indium(II) telluride in #187, 2D sheet, 2-layer stack / HSE06@PBE / theoretical band gap: 1.57 eV [measured: InTe (P63/mmc): band gap 1.8 eV (film, 2 layers, scanning tunnelling spectroscopy)]
AlBSb₂ in #115 / HSE06 hybrid DFT / theoretical band gap: 0.57 eV
MoW(0 1 0) in #65, 13.5 Å thick / DFT (PBEsol) / theoretical band gap: 0.00 eV
wurtzite magnesium telluride(10-10), 8.0 Å thick / WC / theoretical band gap: 2.45 eV [measured: bulk MgTe (β, wurtzite, P63mc): band gap 3.49 eV (direct)]
BCoFe(1 1 0) in #69, 5.4 Å thick / DFT (PBEsol) / theoretical band gap: 0.00 eV
TiNiGe in Pnma / DFT (PBEsol) / theoretical band gap: 0.00 eV
BrCl₃Cs₂I₂Ti in #8 / HSE06+D3(BJ)-ATM / theoretical band gap: 1.60 eV
thortveitite-type indium pyrosilicate(1 1 0), 10.4 Å thick / HSE06@PBE / theoretical band gap: 4.09 eV
Ga₂N₅Sb₂Y in #119 / HSE06 hybrid DFT / theoretical band gap: 0.00 eV
Ge₂O₆Sn(0 0 1) in #15, 5.3 Å thick / HSE06@PBE / theoretical band gap: 2.79 eV
aluminium nitride(11-20), 6.3 Å thick / HSE06@PBE / theoretical band gap: 4.03 eV [measured: bulk AlN (2H, P63mc): band gap 6.2 eV (300 K)]
trisilver tetroxide(0 1 0) in #14, 9.2 Å thick / DFT (PBE) / theoretical band gap: 0.00 eV